{"compound": "K1 Li1 Se1", "space_group": "P4/nmm, no. 129", "method": "PET-OMAD-S (machine-learned potential)", "volume [Å³/atom]": 23.8, "expt.": "volume 24.62 Å³/atom (diffraction)"}
{"compound": "Ag3Rh", "space_group": "P-6m2", "method": "GGA-PBEsol", "remark": "doubtful", "spin polarization ratio near the Fermi energy [%]": -26.45, "maximum site-projected spin moment [μ_B]": 0.340}
{"compound": "Ag2H", "space_group": "P-3m1", "method": "LDA", "density of states N(E) averaged over approximately EF ± 0.2 eV [states/eV per atom]": 0.138}
{"compound": "Al1 B1 N1 Ni1", "space_group": "P4/nmm, no. 129", "method": "r²SCAN", "density of states N(E) averaged over approximately EF ± 0.2 eV [states/eV per atom]": 0.161}
{"compound": "fluorite-type lanthanum dihydride", "system": "+1% biaxial strain in the (001) plane, other dimensions held", "method": "GGA-PBEsol", "bulk resistivity × MFP, basal plane [10⁻¹⁶ Ω m²]": 17.19, "product of resistivity and electron mean free path along the c direction [10⁻¹⁶ Ω m²]": 16.79, "strain energy [meV per atom]": 1.326, "⟨σ∥⟩ (tension positive) [GPa]": 1.421}
{"compound": "half-Heusler TiCoSb", "space_group": "F-43m", "system": "+2.4% biaxial strain in the (001) plane, other dimensions held", "method": "LDA", "hole eff. mass (directional harmonic avg.) [mₑ]": 0.765, "expt.": "unstrained TiCoSb (half-Heusler C1b, F-43m): hole mass 0.59 m_e (single crystal, light holes, ARPES)"}
{"compound": "orthorhombic nickel monosilicide", "space_group": "Pnma, no. 62", "method": "GGA-PBEsol", "wavenumber of the lowest-lying optical phonon at the Brillouin zone centre (negative if imaginary) [cm-1]": 158.7}
{"compound": "In3 N2 P1", "space_group": "P3m1, no. 156", "method": "GGA-PBEsol", "density of states N(E) averaged over approximately EF ± 0.2 eV [states/eV per atom]": 0.118, "orientation-averaged ρλ product [10⁻¹⁶ Ω m²]": 66.38, "bulk resistivity × MFP, basal plane [10⁻¹⁶ Ω m²]": 53.88}